compound; space group; functional; volume [Å³ per atom]; measured
Lu2Fe3O7; P63/mmc; r²SCAN; 12.1; -
orthorhombic BiTaO4; -; r²SCAN; 13.9; volume 13.72 Å³/atom (diffraction)
Sc2TiN3; P-3m1, no. 164; r²SCAN; 10.6; -
Li2CrO3; C2/c; r²SCAN+U; 9.9; -